DFT results

Q: What does r2SCAN give for AgMgB2 (space group P-6m2, No. 187) (under 6 GPa)?
A: The volume is 12.0 Å3/atom.

Task: estimate the LDA result for rutile HfO2 (space group P42/mnm) (+0.8% biaxial strain in the (001) plane).
Answer: volume 12.3 Å3/atom
As measured, unstrained HfO2 (P21/c) has a volume of 11.53 Å³/atom (diffraction).